Simulation summary

* Ta2GaBiSe8 (P2, #3), freestanding sheet, number of layers: 2: DFT (PBE) calculated min. direct gap 0.850 eV
* strontium zinc oxide (SrZnO2) (Pnma, #62): HSE06@PBE calculated min. direct gap 3.969 eV; vs experiment: SrZnO2 (Pnma): band gap = 3.95 eV (nanostructure, optical absorption edge)
* diamond cubic silicon (Fd-3m, #227), (111) surface, slab thickness 6.3 Å, H-passivated: LAK calculated min. direct gap 2.707 eV; vs experiment: bulk Si (diamond, Fd-3m): smallest direct gap = 3.3 eV (300 K)
* ordered MgS0.5Se0.25Te0.25 (P3m1, #156): hybrid DFT (HSE06) calculated min. direct gap 2.310 eV
* SnGeO4 (Cmmm), (100) surface, 16.3 Å film: PBE0@PBE calculated min. direct gap 2.772 eV
* SnGeSiN4 (P21/m, #11), (010) surface, film 7.9 angstroms in thickness: DFT (PBE) calculated min. direct gap 0.202 eV
* ordered In0.5Al0.5GaS3 (Cm, #8), (010) surface, film 7.4 angstroms in thickness: HSE06@PBE calculated min. direct gap 1.748 eV
* matlockite-type SrFBr (P4/nmm), (100) surface, 8.4 Å film: revPBE calculated min. direct gap 4.412 eV
* rutile zinc fluoride, (001) surface, film 4.8 angstroms in thickness: HSE06@PBE calculated min. direct gap 6.313 eV; vs experiment: bulk ZnF2 (P42/mnm): band gap = 7.0 eV
* Ge2BiSb3Te8 (Pm, #6): rev-vdW-DF2 calculated min. direct gap 0.306 eV
* Mg6SiGe2 (Immm, #71): DFT (PBE) calculated min. direct gap 0.532 eV
* AlBN2 (Cm), (010) surface, 5.3 Å film: HSE06@PBE calculated min. direct gap 3.364 eV
* gallium(III) sulfide (Ga2S3) (Imm2, #44), (100) surface, film 12.6 angstroms in thickness: DFT (PBE) calculated min. direct gap 1.968 eV; vs experiment: bulk Ga2S3 (Cc): band gap = 2.8 eV
* yttrium niobate (YNbO4) (P21, #4), (100) surface, film 10.2 angstroms in thickness: HSE03 calculated min. direct gap 3.920 eV; vs experiment: bulk YNbO4 (C2/c): optical gap = 4.3 eV (luminescence excitation spectrum)
* β-silicon nitride, (0001) surface, film 4.4 angstroms in thickness: HSE06@PBE calculated min. direct gap 2.843 eV; vs experiment: bulk Si3N4 (c (cubic), Fd-3m): band gap = 4.8 eV
* Mo3SSe3Te2 (Cm, #8): HSE06@PBE calculated min. direct gap 1.674 eV